DFT results

In$_{5}$GaAs$_{3}$PSb$_{2}$ [P1, No. 1], +2.4% equibiaxial strain in (010) by PBEsol -> lowest optical phonon frequency at Γ (imaginary shown as negative) 40.06 cm-1
Na$_{6}$H$_{4}$IBr [C2/m, No. 12] by optB88-vdW (remark: doubtful) -> effective mass of electrons 0.53 m_e
VPtAl2 [P4/mmm] by LDA -> ΔH$_{f}$ -0.62 eV/atom
RbTlPdF$_{3}$Br [Pm, No. 6] by PBEsol -> direction-averaged optical dielectric constant 3.410, directionally averaged long-wavelength refractive index 1.847
VMo2SiC4 [P3m1] by SevenNet-l3i5 (machine-learned potential) (remark: doubtful: it relaxed to a cell whose proportions differ from the given one's by over 8%) -> volume 11.9 A^3/atom
wolframite-type ScNbO$_{4}$ by PET-OMAD-S (machine-learned potential) -> Voigt–Reuss–Hill shear modulus 60.74 GPa, Hill Young's modulus E$_{H}$ 162.4 GPa, Poisson's ratio (Hill) 0.337, longitudinal wave speed c$_{L}$ in a polycrystal 7.129 km s⁻¹, shear sound speed (polycrystalline) 3.538 km s⁻¹, θ$_{D}$ from the mean sound velocity 523.5 K
La$_{4}$Ti$_{3}$O$_{12}$ [R$\bar{3}$, No. 148], +2.4% equibiaxial strain in (11$\bar{2}$0) by HSE06 -> calculated band gap 4.51 eV [expt.: unstrained La4Ti3O12 (R-3): band gap 3.95 eV (powder, diffuse reflectance onset)]
Au3TaSe4 [P-43m] by PBEsol -> single-crystal elastic constant C44 14.14 GPa, Poisson's ratio (Hill) 0.284, longitudinal wave speed c$_{L}$ in a polycrystal 2.659 km s⁻¹, shear sound speed (polycrystalline) 1.461 km s⁻¹, θ$_{D}$ from the mean sound velocity 161.3 K
CsNO$_{3}$ [Pmmn, No. 59] by LDA -> direction-averaged optical dielectric constant 2.522, directionally averaged long-wavelength refractive index 1.588 [expt.: CsNO3 (hexagonal, P31): refractive index 1.55]
ZnS [R3m, No. 160], same cell size and shape as ZnSe by PBEsol -> static ε$_{r}$ 11.5 [expt.: unstrained ZnS (β, F-43m): static permittivity 8.3]
PbF$_{2}$ [Fm$\bar{3}$m, No. 225] by GLLB-SC -> calculated E$_{g}$ (direct) 7.357 eV [expt.: band gap 5.0 eV (CaF2 type, approximate)]
GaAlBSb$_{3}$ [Imm2, No. 44] by PBEsol+D3(BJ)-ATM (remark: without LO-TO splitting) -> ω$_{max}$(Γ) 502 cm-1